First-principles data

Compound & Symmetry & System & Theory & Remark & Result & experimental value \\
\hline
carbon (C) & Fd$\bar{3}$m, #227 & substitutional Sb atom (SbC), uncharged, spin moment 1 μ$_{B}$ per defect, 1e20 defects per cm³ & PBEsol (partly with r2SCAN force constants) + T-matrix and Boltzmann transport & the same calculation in r2SCAN missed its lab check; leaves out scattering by the defect's spin or reorientation; rough, as its electronic state depends on the k-points; the force constants are rough; sensitive to a small gap between the defect's levels & lattice thermal conductivity (LTC) at T = 200 K 607 W/(m K); lattice thermal conductivity (LTC) at T = 400 K 416 W/(m K); lattice thermal conductivity (LTC) at T = 600 K 378 W/(m K) & - \\
indium phosphide (InP) & - & Nb atom occupying an In lattice site (NbIn), defect charge +2, concentration 1e20 cm⁻³, carrier-phonon scattering not included & HSE06 (partly with r2SCAN force constants) + T-matrix and Boltzmann transport & the same calculation in r2SCAN missed its lab check on dopants that give free carriers; the defect's scattering is probably a little low; from a small supercell, whose images affect the defect strongly & lattice thermal conductivity (LTC) at T = 200 K 34.7 W/(m K); lattice thermal conductivity (LTC) at T = 400 K 20.7 W/(m K); lattice thermal conductivity (LTC) at T = 600 K 15.0 W/(m K) & - \\
3C-silicon carbide & F$\bar{4}$3m, #216 & Cd atom occupying a Si lattice site (CdSi), defect charge -2, concentration 1e20 cm⁻³, carrier-phonon scattering not included & HSE06 (partly with r2SCAN force constants) + T-matrix and Boltzmann transport & the same calculation in r2SCAN missed its lab check on dopants that give free carriers; the defect's scattering is probably a little low; may not be converged in the phonon mesh; from a small supercell, whose images affect the defect strongly & lattice thermal conductivity (LTC) at T = 200 K 270 W/(m K); lattice thermal conductivity (LTC) at T = 400 K 171 W/(m K); lattice thermal conductivity (LTC) at T = 600 K 126 W/(m K) & - \\
indium arsenide (InAs) & - & C atom occupying an In lattice site (CIn), defect charge +1, concentration 1e20 cm⁻³, carrier-phonon scattering not included & PBEsol (partly with r2SCAN force constants) + T-matrix and Boltzmann transport & the same calculation in r2SCAN missed its lab check on dopants that give free carriers; the defect's scattering is probably a little low; from a small supercell, whose images affect the defect strongly; the host's gap nearly or wholly closes in this functional & lattice thermal conductivity (LTC) at T = 200 K 18.6 W/(m K); lattice thermal conductivity (LTC) at T = 400 K 9.73 W/(m K); lattice thermal conductivity (LTC) at T = 600 K 6.43 W/(m K) & - \\
β-silicon nitride & P6$_{3}$/m, #176 & P atom occupying a N lattice site (PN), 6h N site, charge +1, 1 unpaired electron, no free-carrier scattering, 1e20 defects/cm³, averaged over directions & r2SCAN + T-matrix and Boltzmann transport & this method missed its lab check on dopants that give free carriers; the defect's scattering is probably a little low; leaves out scattering by the defect's spin or reorientation; this method makes the pure crystal's conductivity far too high & lattice thermal conductivity (LTC) at T = 200 K 106 W/(m K); lattice thermal conductivity (LTC) at T = 400 K 62.8 W/(m K); lattice thermal conductivity (LTC) at T = 600 K 46.0 W/(m K) & - \\
gallium phosphide (GaP) & - & As atom occupying a Ga lattice site (AsGa), with 1 × 10²⁰ cm⁻³ of charge-neutral defects & r2SCAN + T-matrix and Boltzmann transport & this method missed its lab check & lattice thermal conductivity (LTC) at T = 200 K 37.8 W/(m K); lattice thermal conductivity (LTC) at T = 400 K 21.8 W/(m K); lattice thermal conductivity (LTC) at T = 600 K 15.8 W/(m K) & - \\
boron nitride (BN) & F$\bar{4}$3m, #216 & H at an interstitial site (H$_\text{i}$), defect charge -1, concentration 1e20 cm⁻³, carrier-phonon scattering not included & r2SCAN + T-matrix and Boltzmann transport & this method missed its lab check on dopants that give free carriers; the defect's scattering is probably a little low & lattice thermal conductivity (LTC) at T = 200 K 830 W/(m K); lattice thermal conductivity (LTC) at T = 400 K 334 W/(m K); lattice thermal conductivity (LTC) at T = 600 K 266 W/(m K) & - \\
monoclinic hafnium oxide & P2$_{1}$/c, #14 & O vacancy, orientation average for 1×10²⁰ defects per cm³ of charge +2 on 3-coordinated O sites, excluding phonon scattering by free carriers & PBEsol (partly with r2SCAN force constants) + T-matrix and Boltzmann transport & the same calculation in r2SCAN missed its lab check on dopants that give free carriers; the defect's scattering is probably a little low; the host's anharmonic force constants fit less well than usual; a lower structure may have been missed; this charge state may not be the stable one & lattice thermal conductivity (LTC) at T = 200 K 16.1 W/(m K); lattice thermal conductivity (LTC) at T = 400 K 8.28 W/(m K); lattice thermal conductivity (LTC) at T = 600 K 5.78 W/(m K) & - \\
indium gallium zinc oxide (ZnInGaO$_{4}$) & R3m, #160 & Cr atom occupying an In lattice site (CrIn), ordered structure, neutral defect, 3 unpaired electrons, defect concentration 1 × 10²⁰ cm⁻³, directionally averaged & r2SCAN + T-matrix and Boltzmann transport & this method missed its lab check; leaves out scattering by the defect's spin or reorientation; the real, disordered material conducts heat much less well & lattice thermal conductivity (LTC) at T = 200 K 39.5 W/(m K); lattice thermal conductivity (LTC) at T = 400 K 16.4 W/(m K); lattice thermal conductivity (LTC) at T = 600 K 10.5 W/(m K) & - \\
β-Ga2O3 & C2/m & Sb on Ga's site, octahedral Ga site, charge +2, no free-carrier scattering, 1e20 defects/cm³, averaged over directions & r2SCAN + T-matrix and Boltzmann transport & this method missed its lab check on dopants that give free carriers; the defect's scattering is probably a little low & lattice thermal conductivity (LTC) at T = 200 K 27.1 W/(m K); lattice thermal conductivity (LTC) at T = 400 K 12.5 W/(m K); lattice thermal conductivity (LTC) at T = 600 K 8.21 W/(m K) & - \\
magnesium oxide (MgO) & - & F atom occupying an O lattice site (FO), defect charge +1, concentration 1e20 cm⁻³, carrier-phonon scattering not included & PBEsol (partly with r2SCAN force constants) + T-matrix and Boltzmann transport & the same calculation in r2SCAN missed its lab check on dopants that give free carriers; the defect's scattering is probably a little low & lattice thermal conductivity (LTC) at T = 200 K 76.8 W/(m K); lattice thermal conductivity (LTC) at T = 400 K 36.1 W/(m K); lattice thermal conductivity (LTC) at T = 600 K 22.9 W/(m K) & - \\
aluminum nitride (AlN) & - & P at an interstitial site (P$_\text{i}$), charge state -1, free-carrier scattering neglected, defect concentration 1 × 10²⁰ cm⁻³, directionally averaged & HSE06 (partly with r2SCAN force constants) + T-matrix and Boltzmann transport & the same calculation in r2SCAN missed its lab check on dopants that give free carriers; the defect's scattering is probably a little low & lattice thermal conductivity (LTC) at T = 200 K 118 W/(m K); lattice thermal conductivity (LTC) at T = 400 K 76.5 W/(m K); lattice thermal conductivity (LTC) at T = 600 K 58.9 W/(m K) & - \\
aluminum arsenide (AlAs) & - & Cu at an interstitial site (Cu$_\text{i}$), defect charge +1, concentration 1e20 cm⁻³, carrier-phonon scattering not included & HSE06 (partly with r2SCAN force constants) + T-matrix and Boltzmann transport & the same calculation in r2SCAN missed its lab check on dopants that give free carriers; the defect's scattering is probably a little low & lattice thermal conductivity (LTC) at T = 200 K 46.7 W/(m K); lattice thermal conductivity (LTC) at T = 400 K 27.7 W/(m K); lattice thermal conductivity (LTC) at T = 600 K 20.4 W/(m K) & - \\
sapphire (alumina) & - & C atom occupying an O lattice site (CO), 1E20 defects/cm3 of charge +4, C shifted off its lattice site (interstitial-like, adjacent vacancy), no phonon scattering by carriers, direction-averaged & PBEsol (partly with r2SCAN force constants) + T-matrix and Boltzmann transport & the same calculation in r2SCAN missed its lab check on dopants that give free carriers; the defect's scattering is probably a little low & lattice thermal conductivity (LTC) at T = 200 K 37.2 W/(m K); lattice thermal conductivity (LTC) at T = 400 K 18.2 W/(m K); lattice thermal conductivity (LTC) at T = 600 K 12.9 W/(m K) & - \\
wurtzite beryllium oxide & P6$_{3}$mc, #186 & Be vacancy, charge state -2, free-carrier scattering neglected, defect concentration 1 × 10²⁰ cm⁻³, directionally averaged & HSE06 (partly with r2SCAN force constants) + T-matrix and Boltzmann transport & the same calculation in r2SCAN missed its lab check on dopants that give free carriers; the defect's scattering is probably a little low; a lower structure may have been missed; this charge state may not be the stable one & lattice thermal conductivity (LTC) at T = 200 K 298 W/(m K); lattice thermal conductivity (LTC) at T = 400 K 150 W/(m K); lattice thermal conductivity (LTC) at T = 600 K 106 W/(m K) & - \\
bixbyite In2O3 & Ia-3 & Zr on In's site, C2-symmetric In site, charge +1, no free-carrier scattering, 1e20 defects/cm³ & HSE06 (partly with r2SCAN force constants) + T-matrix and Boltzmann transport & the same calculation in r2SCAN missed its lab check on dopants that give free carriers; the defect's scattering is probably a little low & lattice thermal conductivity (LTC) at T = 200 K 21.2 W/(m K); lattice thermal conductivity (LTC) at T = 400 K 9.09 W/(m K); lattice thermal conductivity (LTC) at T = 600 K 6.11 W/(m K) & - \\
m-zirconia & - & Ga atom occupying a Zr lattice site (GaZr), charge state -1, free-carrier scattering neglected, defect concentration 1 × 10²⁰ cm⁻³, directionally averaged & PBEsol (partly with r2SCAN force constants) + T-matrix and Boltzmann transport & the same calculation in r2SCAN missed its lab check on dopants that give free carriers; the defect's scattering is probably a little low; the host's anharmonic force constants fit less well than usual & lattice thermal conductivity (LTC) at T = 200 K 13.8 W/(m K); lattice thermal conductivity (LTC) at T = 400 K 7.13 W/(m K); lattice thermal conductivity (LTC) at T = 600 K 5.05 W/(m K) & - \\
c-boron arsenide & - & H atom occupying an As lattice site (HAs), charge state -1, 1 unpaired electron, off-center H, free-carrier scattering neglected, defect concentration 1×10²⁰ cm⁻³ & r2SCAN + T-matrix and Boltzmann transport & this method missed its lab check on dopants that give free carriers; leaves out scattering by the defect's spin or reorientation & lattice thermal conductivity (LTC) at T = 200 K 142 W/(m K); lattice thermal conductivity (LTC) at T = 400 K 88.4 W/(m K); lattice thermal conductivity (LTC) at T = 600 K 70.9 W/(m K) & - \\
wurtzite ZnO & P63mc & Sn on Zn's site, charge +2, no free-carrier scattering, 1e20 defects/cm³, averaged over directions & PBEsol (partly with r2SCAN force constants) + T-matrix and Boltzmann transport & the same calculation in r2SCAN missed its lab check on dopants that give free carriers; the defect's scattering is probably a little low; the change in the bonds probably reaches beyond the atoms calculated & lattice thermal conductivity (LTC) at T = 200 K 47.8 W/(m K); lattice thermal conductivity (LTC) at T = 400 K 24.1 W/(m K); lattice thermal conductivity (LTC) at T = 600 K 15.6 W/(m K) & - \\
aluminum antimonide (AlSb) & - & O atom occupying a Sb lattice site (OSb), 1E20 defects/cm3 of charge -1, O relaxes away from the ideal site, phonon scattering by carriers not included & PBEsol (partly with r2SCAN force constants) + T-matrix and Boltzmann transport & the same calculation in r2SCAN missed its lab check on dopants that give free carriers; the defect's scattering is probably a little low & lattice thermal conductivity (LTC) at T = 200 K 15.0 W/(m K); lattice thermal conductivity (LTC) at T = 400 K 9.62 W/(m K); lattice thermal conductivity (LTC) at T = 600 K 7.33 W/(m K) & - \\
cassiterite (tin dioxide) & - & Fe atom occupying a Sn lattice site (FeSn), defect conc. 1E20/cm3, q = +1, 3 unpaired e⁻, directional avg., excl. free-carrier scattering & r2SCAN + T-matrix and Boltzmann transport & this method missed its lab check on dopants that give free carriers; the defect's scattering is probably a little low; leaves out scattering by the defect's spin or reorientation; the change in the bonds probably reaches beyond the atoms calculated & lattice thermal conductivity (LTC) at T = 200 K 57.9 W/(m K); lattice thermal conductivity (LTC) at T = 400 K 28.1 W/(m K); lattice thermal conductivity (LTC) at T = 600 K 18.7 W/(m K) & - \\
zinc-blende GeSi & F$\bar{4}$3m, #216 & Mg atom occupying a Ge lattice site (MgGe), ordered structure, -2 charge state, defect concentration 1×10²⁰ cm⁻³, electron-phonon scattering neglected & HSE06 (partly with r2SCAN force constants) + T-matrix and Boltzmann transport & the same calculation in r2SCAN missed its lab check on dopants that give free carriers; the change in the bonds probably reaches beyond the atoms calculated; the real, disordered material conducts heat much less well & lattice thermal conductivity (LTC) at T = 200 K 75.2 W/(m K); lattice thermal conductivity (LTC) at T = 400 K 44.5 W/(m K); lattice thermal conductivity (LTC) at T = 600 K 33.5 W/(m K) & - \\
gallium nitride (GaN) & - & H at an interstitial site (H$_\text{i}$), charge state -1, free-carrier scattering neglected, defect concentration 1 × 10²⁰ cm⁻³, directionally averaged & r2SCAN + T-matrix and Boltzmann transport & this method missed its lab check on dopants that give free carriers; the defect's scattering is probably a little low & lattice thermal conductivity (LTC) at T = 200 K 238 W/(m K); lattice thermal conductivity (LTC) at T = 400 K 121 W/(m K); lattice thermal conductivity (LTC) at T = 600 K 82.8 W/(m K) & - \\
gallium arsenide (GaAs) & - & Sc atom occupying a Ga lattice site (ScGa), with 1 × 10²⁰ cm⁻³ of charge-neutral defects & HSE06 (partly with r2SCAN force constants) + T-matrix and Boltzmann transport & the same calculation in r2SCAN missed its lab check; from a small supercell, whose images affect the defect strongly & lattice thermal conductivity (LTC) at T = 200 K 38.4 W/(m K); lattice thermal conductivity (LTC) at T = 400 K 21.7 W/(m K); lattice thermal conductivity (LTC) at T = 600 K 15.1 W/(m K) & - \\
silicon (Si) & - & substitutional Hf atom (HfSi), 1 x 10^20 uncharged defects per cm³, hafnium relaxed away from the ideal site & r2SCAN + T-matrix and Boltzmann transport & this method missed its lab check & lattice thermal conductivity (LTC) at T = 200 K 52.8 W/(m K); lattice thermal conductivity (LTC) at T = 400 K 35.3 W/(m K); lattice thermal conductivity (LTC) at T = 600 K 27.6 W/(m K) & - \\
zinc-blende ZnSe & F-43m & Be on Zn's site, neutral, 1e20 defects/cm³ & HSE06 (partly with r2SCAN force constants) + T-matrix and Boltzmann transport & the same calculation in r2SCAN missed its lab check; a lower structure may have been missed; this charge state may not be the stable one & lattice thermal conductivity (LTC) at T = 200 K 22.6 W/(m K); lattice thermal conductivity (LTC) at T = 400 K 11.1 W/(m K); lattice thermal conductivity (LTC) at T = 600 K 6.99 W/(m K) & - \\
rutile germanium dioxide & - & directionally averaged & HSE06 (partly with r2SCAN force constants) + Boltzmann transport (3- and 4-phonon and isotope scattering) & not checked against measurements & lattice thermal conductivity (LTC) at T = 200 K 93.9 W/(m K); lattice thermal conductivity (LTC) at T = 300 K 52.5 W/(m K); lattice thermal conductivity (LTC) at T = 400 K 36.2 W/(m K); lattice thermal conductivity (LTC) at T = 600 K 22.6 W/(m K) & GeO2 (P42/mnm): thermal conductivity = 52.9 W/(m K) (film, 1100 nm, along c, 300 K, time-domain thermoreflectance) \\
zinc-blende BP & F-43m & vacancy on P's site, charge +1, no free-carrier scattering, 1e20 defects/cm³ & PBEsol (partly with r2SCAN force constants) + T-matrix and Boltzmann transport & the same calculation in r2SCAN missed its lab check on dopants that give free carriers; from a small supercell, whose images affect the defect strongly; a lower structure may have been missed; this charge state may not be the stable one & lattice thermal conductivity (LTC) at T = 200 K 220 W/(m K); lattice thermal conductivity (LTC) at T = 400 K 110 W/(m K); lattice thermal conductivity (LTC) at T = 600 K 80.8 W/(m K) & - \\
gallium antimonide (GaSb) & - & F atom occupying a Sb lattice site (FSb), q = 0, F displaced into an interstitial–vacancy-like geometry, n$_{def}$ = 1 × 10²⁰ cm⁻³ & r2SCAN + T-matrix and Boltzmann transport & this method missed its lab check & lattice thermal conductivity (LTC) at T = 200 K 16.1 W/(m K); lattice thermal conductivity (LTC) at T = 400 K 10.4 W/(m K); lattice thermal conductivity (LTC) at T = 600 K 7.86 W/(m K) & - \\